Computed values

[MACE-MPA-0 (machine-learned potential)] PdK2Se2 (space group No. 36): volume per atom = 29.0 A^3/atom
[TPSS] Pd6Mg2B (space group No. 225), +3% uniaxial strain parallel to [110]: D(E) averaged from about 0.2 eV below to about 0.2 eV above E_F = 0.338 states/eV per atom
[r²SCAN] B-type yttrium oxide: shortest Y nearest-neighbour distance = 2.186 angstrom, largest Y–ligand distance in the first coordination shell = 2.710 angstrom
[PET-OMAD-S (machine-learned potential)] CuPdSc2 (space group No. 123): volume per atom = 17.0 A^3/atom
[HSE] NiPt2Rh3 (space group No. 156) (remark: not the ground state): D(E) averaged from about 0.2 eV below to about 0.2 eV above E_F = 0.447 states/eV per atom, spin polarization ratio near the Fermi energy = -56.00 %, largest single-site spin moment (m_max) = 1.477 μ_B
[r2SCAN+rVV10] PdMnP (space group No. 129), cell parameters taken from MnNiP: magnetization M = 1.17 Bohr magnetons per atom
[GGA-PBEsol] germanium diselenide (GeSe2) (space group No. 122), -1% isotropic strain within the (110) plane: volume per atom = 26.6 A^3/atom
[HSE] Mn6Te5S (space group No. 146), -0.8% uniaxial strain parallel to [11-20]: volume per atom = 23.7 A^3/atom
[rVV10] VZr3Se8 (space group No. 166): softest optical mode frequency at q = 0 (negative if unstable) = 53.72 cm⁻¹
[PET-MAD-S 1.6 (machine-learned potential)] Ga2Ru3V3 (space group No. 160): softest optical mode frequency at q = 0 (negative if unstable) = 120.9 cm⁻¹
[rVV10] C4H12Br4FeP (space group No. 216), +2% isotropic strain within the (001) plane: volume per atom = 15.2 A^3/atom
[HSE] SbAlO3 (space group No. 160): computed lowest direct bandgap = 4.309 eV
[MACE-MPA-0 (machine-learned potential)] Ti2AlN (space group P63/mmc), +1.5% biaxial strain in the (11-20) plane: E_strained − E_unstrained = 6.580 meV per atom, average in-plane stress (σ_xx + σ_yy)/2 (tensile > 0) = 5.141 GPa
[HSE12] ZnPt5Fe2 (space group No. 139), spins antiparallel between neighbouring (100) planes (remark: doubtful: it includes the strain energy of another functional's geometry): E − E_FM (reference started ferromagnetic) = 48.89 meV per Fe atom
[mTASK] Al5N2As2Sb (space group R3m): D(E) averaged from about 0.2 eV below to about 0.2 eV above E_F = 0.061 states/eV per atom
[MACE-MPA-0 (machine-learned potential)] Ga2AgPSe2 (space group No. 119), -0.5% isotropic strain within the (001) plane: E_strained − E_unstrained = 0.257 meV per atom, average in-plane stress (σ_xx + σ_yy)/2 (tensile > 0) = -0.343 GPa
[HSE] Cd2HgSeTe2 (space group Imm2): volume per atom = 26.6 A^3/atom
[PET-OMat-S (machine-learned potential)] cobalt phosphoselenide (CoPSe) (space group No. 14), -1.2% isotropic strain within the (100) plane: E_strained − E_unstrained = 4.829 meV per atom, average in-plane stress (σ_xx + σ_yy)/2 (tensile > 0) = -4.345 GPa
[r2SCAN+D3(BJ)] C5H8N4O4 (space group No. 9), under an applied pressure of 2 GPa: computed lowest direct bandgap = 3.676 eV
[PET-OMat-S (machine-learned potential)] AlHfGe (space group No. 63): softest optical mode frequency at q = 0 (negative if unstable) = 82.83 cm⁻¹
[GGA-PBEsol] Ru3Ir (space group Immm): D(E) averaged from about 0.2 eV below to about 0.2 eV above E_F = 1.610 states/eV per atom, average electron speed at the Fermi level = 3.095 10⁵ m/s
[HSE12] brannerite-type ZnV2O6 (space group C2/m), +1% uniaxial strain along [001]: computed E_g = 4.14 eV [measured: unstrained ZnV2O6 (C2/m): band gap = 2.09 eV (powder, diffuse reflectance)]
[r²SCAN] PbGe2Si5 (space group No. 25), under an applied pressure of 8 GPa: length of lattice vector a = 3.885 angstrom, b-axis lattice constant = 3.883 angstrom, c-axis length = 11.09 angstrom, calculated density = 4.894 g/cm3, mean distance to the closest neighbouring atom = 2.358 angstrom, shortest Ge nearest-neighbour distance = 2.342 angstrom
[LDA+SOC] iron distannide (FeSn2) (space group No. 70): D(E) averaged from about 0.4 eV below to about 0.4 eV above E_F = 0.811 states/eV per atom, largest single-site spin moment (m_max) = 1.854 μ_B, maximum absolute local orbital moment = 0.082 μ_B [measured: FeSn2 (tetragonal, I4/mcm): ordered moment = 1.6 μB (for Fe, neutron diffraction)]
[rev-vdW-DF2] In4SeS3 (space group No. 8): directional harmonic mean hole mass ⟨1/m_h*⟩⁻¹ = 0.177 m₀
[r²SCAN] Hf4Ru3Co (space group Pmmm), +0.5% biaxial strain in the (001) plane: D(E) averaged from about 0.2 eV below to about 0.2 eV above E_F = 0.367 states/eV per atom, spin polarization ratio near the Fermi energy = 45.34 %, largest single-site spin moment (m_max) = 1.551 μ_B
[r²SCAN] Rh3SnTa12 (space group No. 202): D(E) averaged from about 0.4 eV below to about 0.4 eV above E_F = 0.839 states/eV per atom
[BLYP] Ba2FePbS6 (space group P4/mmm): magnetization M = 0.34 Bohr magnetons per atom
[LDA] TaCo4Al5 (space group P4/mmm), +1% biaxial strain in the (001) plane, other dimensions held: D(E) averaged from about 0.2 eV below to about 0.2 eV above E_F = 0.533 states/eV per atom
[MACE-MPA-0 (machine-learned potential)] Al7Cu2Ni3Co2 (space group No. 38) (remark: without LO-TO splitting): maximum zone-center phonon frequency (no LO-TO splitting) = 342 cm⁻¹
[r²SCAN] Ge2TiSiO8 (space group No. 47): length of lattice vector a = 2.835 angstrom, b-axis lattice constant = 6.231 angstrom, c-axis length = 6.288 angstrom, calculated density = 5.221 g/cm3, mean distance to the closest neighbouring atom = 1.848 angstrom
[OFR2] CoMo2Ti (space group No. 44), UUDD spin arrangement: magnetization M = 0.00 Bohr magnetons per atom